Simulation summary

formula & space group & system & functional & mean atomic volume [Å^3/atom] & measured \\
\hline
Mg$_4$SiGeO$_8$ & #216 & - & rigid-ion Morse (force field) & 10 & - \\
Zr$_2$AlC & #160 & - & OFR2 & 17 & - \\
MgSc$_3$N & #221 & - & DFT-PBEsol & 18 & - \\
Ta$_2$Nb$_2$Ru & #139 & - & DFT-r2SCAN & 17 & - \\
InSiS$_3$ & #12 & - & rVV10 & 23 & - \\
Sc$_2$Se & #129 & - & DFT-r2SCAN & 22 & - \\
InGaN$_2$ & #166 & -0.8% biaxial strain in the (10-10) plane & N12 & 11 & - \\
Al$_2$O$_3$ & #160 & -1.5% biaxial strain in the (0001) plane & DFT-r2SCAN & 9 & unstrained Al2O3 (R-3c): volume = 8.49 Å³/atom (diffraction) \\
Ti3Zn2In & P4/mmm & - & r2SCAN+SOC & 16 & - \\
Sr$_2$Zn & #139 & - & r2SCAN+SOC & 37 & - \\
3R-TaS$_2$ & - & +2% biaxial strain in the (0001) plane & rVV10 & 21 & unstrained TaS2 (Fmm2): volume = 35.06 Å³/atom (diffraction) \\
PtNi2Si4 & R-3m & - & GFN1-xTB (tight binding) & 15 & - \\